Computed values

## NiGa2Al6 in P-62m, hexagonal
r2SCAN+rVV10 results
density of states within about 0.2 eV of the Fermi energy: 0.203 states/eV per atom

## PbMgSnTe3 in Imm2
r2SCAN results
E_f: -0.56 eV atom⁻¹

## Li2MgCdAs2 in P-4m2
PBEsol results
remark: without LO-TO splitting
highest Γ-point phonon frequency: 373 1/cm

## ZrReSn2S8 in C2/m, monoclinic
PBEsol results
V/N: 22.4 Å^3/atom

## FeB2O4 in C2/c, monoclinic
MS-B86bl results
remark: not the ground state
V/N: 8.1 Å^3/atom

## ScInGaAl3P6 in P3, trigonal
r2SCANh results
ΔH_mix relative to In2GaAl3P6 (P31m) and Sc2GaAl3P6 (P31m): 2.093 meV/atom

## FeCo4 in I4/m, tetragonal
PBEsol+SOC results
density of states within about 0.2 eV of the Fermi energy: 1.035 states/eV per atom
largest atomic spin magnetic moment: 2.485 μB
largest single-atom μ_orb (magnitude): 0.072 μB

## InAl4As3P2 in Imm2
r2SCAN results
density: 3.700 g cm⁻³
⟨dNN⟩: 2.439 Å
unit-cell parameter a: 4.012 Å
cell parameter along the b axis: 4.012 Å
cell length c: 28.40 Å
⟨d⟩ from the P site to its 4 NNs: 2.401 Å

## MgYCu3Ag in R3m, rhombohedral
r2SCAN results
frequency of the lowest Γ-point optical mode (negative values denote imaginary frequencies): 94.32 1/cm

## HgInBr in F-43m, cubic
vdW-DF2 results
remark: without LO-TO splitting
highest Γ-point phonon frequency: 57 1/cm

## Rb4BeP2 in R-3m, rhombohedral
PET-MAD-S 1.6 (machine-learned potential) results
elastic constant C44: 4.56 GPa
Poisson's ratio νH in the Hill approximation: 0.323
polycrystalline P-wave velocity: 3.125 km s⁻¹
polycrystalline transverse sound velocity: 1.597 km s⁻¹
Debye temperature (elastic): 161.6 K

## zincblende magnesium selenide in F-43m, cubic
PBEsol+D4 results
static k value: 7.1

## Ca2BiSb2 in Immm, orthorhombic
MACE-MPA-0 (machine-learned potential) results
remark: without LO-TO splitting
highest Γ-point phonon frequency: 154 1/cm

## Mg3Zn4Te7 in R3m
SevenNet-l3i5 (machine-learned potential) results
bulk modulus K: 39 GPa

## ZrV2N3 in P4/mmm, tetragonal, cell parameters taken from ZrTi2N3
r2SCAN+rVV10 results
density of states within about 0.4 eV of the Fermi energy: 0.582 states/eV per atom
spin polarization near the Fermi level: 59.64 %
largest atomic spin magnetic moment: 1.714 μB

## GaAl2BAs4 in Pm
r2SCAN results
remark: doubtful
static k value: 11.4

## epsilon1-copper germanide, -1.5% [001] uniaxial strain
r2SCAN results
unit-cell parameter a: 4.194 Å
cell parameter along the b axis: 5.281 Å
cell length c: 4.453 Å
density: 8.864 g cm⁻³
⟨dNN⟩: 2.556 Å
shortest Cu–X distance (X in the first shell): 2.547 Å
observed: Cu3Ge (Pmmn): a = 4.2 Å (on the paper's own axes)

## Ba2Sb2Se5 in P21/c
r2SCAN results
E_f: -1.22 eV atom⁻¹

## corundum-type gallium oxide, biaxially strained by -3.6% in the (10-10) plane
PBEsol results
frequency of the lowest Γ-point optical mode (negative values denote imaginary frequencies): 157.5 1/cm
one-third of the trace of the high-frequency dielectric tensor: 4.346
orientationally averaged refractive index in the long-wavelength limit: 2.085
observed: Ga2O3 (R-3c): refractive index = 2.01 (film, 269 nm, at 633 nm, spectroscopic ellipsometry); unstrained Ga2O3 (α, corundum, R-3c): electronic permittivity = 3.69

## La3O4Br in P4/mmm, tetragonal
PET-MAD-S 1.6 (machine-learned potential) results
bulk modulus K: 61 GPa

## Ti4ZnInN2 in P-6m2
LDA (VWN) results
density of states within about 0.2 eV of the Fermi energy: 0.491 states/eV per atom

## Zr4PtCu in I422, tetragonal
HSE06 results
frequency of the lowest Γ-point optical mode (negative values denote imaginary frequencies): 102.6 1/cm

## Al3PAs2 in Imm2, -1.5% biaxial strain in the (001) plane
r2SCAN results
V/N: 21.7 Å^3/atom

## AgGaTe2 in I-42d, +3% biaxial strain in the (110) plane
r2SCAN results
remark: without LO-TO splitting
highest Γ-point phonon frequency: 193 1/cm